Measurements on SnSe (Fm-3m) find a volume of 27.27 Å³/atom (diffraction). We ran LDA on rock-salt tin(II) selenide and found that its mean atomic volume is 26 Å^3/atom. We ran HSE06 on a 2D sheet of stannic oxide (SnO2) and found that its computed band-gap energy is 4.4 eV. When TiAu2 (I4/mmm) is calculated with r2SCAN, the total magnetic moment per atom is 0.2 μB per atom. When alpha′-Ag3In (Pm-3m) is calculated with WC, the lowest Γ-point phonon frequency excluding acoustic modes (imaginary reported as negative) is 102.0 cm⁻¹. We ran HSE06 on a sheet of Zr2PtSe6 (on the lattice of HfZr2Se6) and found that its computed minimum direct band gap is 1.741 eV. When NbW3O8 (Cmmm) (+3% uniaxial strain along [001]) is calculated with PBEsol, the cell length c is 5.675 Å. When HfWN2 (P-6m2) (+2.25% shear strain between [0001] and [11-20]) is calculated with LDA, the DOS near EF (about ±0.2 eV) is 0.350 states/eV per atom, the avg. Fermi velocity vF is 2.791 10⁵ m/s, the strain energy is 2.952 meV atom⁻¹ and the shear stress is 3.932 GPa. When bismuth cobaltite (BiCoO3) (R3c) (under biaxial strain of +1% in the (0001) plane) is calculated with PBEsol (remark: doubtful: the average over energy may be far from the value at the Fermi level itself, and can even change the other way), the DOS near EF (about ±0.2 eV) is 0.329 states/eV per atom.